Computed values

Within BLYP, CoAl in R-3m (spins ferromagnetic) is found to have a mean atomic volume of 12.8 Å3/atom. W3MoS8 in P-6m2 (+1% uniaxial strain along [1-100]) was studied in CHGNet 0.3.0+D3(BJ) (machine-learned potential), where its mean atomic volume equals 17.8 Å3/atom. Within GGA-PBEsol, rhombohedral GaAlPAs in R3m ((11-20) in-plane biaxial strain of -0.5%) is found to have a minimum optical phonon frequency ω_min at the Γ point (imaginary modes negative) of 77.91 cm⁻¹. When unstrained TiO2 (Pbca) is measured, the volume is 10.72 Å³/atom (diffraction). brookite TiO2 ((010) in-plane biaxial strain of -0.8%) was studied in GFN1-xTB (tight binding), where its mean atomic volume equals 9.5 Å3/atom. monoclinic CuGaCl4 in P2/m was studied in PET-OMAD-S+D3(BJ) (machine-learned potential), where its minimum optical phonon frequency ω_min at the Γ point (imaginary modes negative) equals -33.32 cm⁻¹. monoclinic Cd3SeTe2 in Cm (+1% strain applied along the [001] axis) was studied in GGA-PBE, where its mh* (harmonic average over directions) equals 0.147 m0. tetragonal AuTlSe2 in I-4m2 ((001) in-plane biaxial strain of +1%) was studied in GGA-PBEsol, where its mean atomic volume equals 24.6 Å3/atom. Within GGA-PBE, orthorhombic MnFe2Pt in Pmm2 (+1.5% strain applied along the [010] axis) (remark: doubtful) is found to have a distance from iron to the furthest atom in its first coordination sphere of 3.064 Å. AlTaO4 in P2/c was studied in r²SCAN, where its formation energy per atom equals -3.20 eV/atom. Within GGA-PBE, trigonal InAuSb2 in P3m1 (lattice parameters set to InGaSb2 values) (remark: doubtful) is found to have an avg. Fermi velocity vF of 4.182 10⁵ m/s. tetragonal GeScSbSe4 in I-4m2 was studied in MACE-MPA-0 (machine-learned potential), where its minimum optical phonon frequency ω_min at the Γ point (imaginary modes negative) equals -54.66 cm⁻¹. In experiments on unstrained BaTiO3 (P4mm), the electron mass is 6.5 m_e. Within r²SCAN, tetragonal BaTiO3 in P4mm (+2.4% biaxial strain in the (110) plane, other dimensions held) (remark: doubtful) is found to have an electron effective mass of 0.72 m0.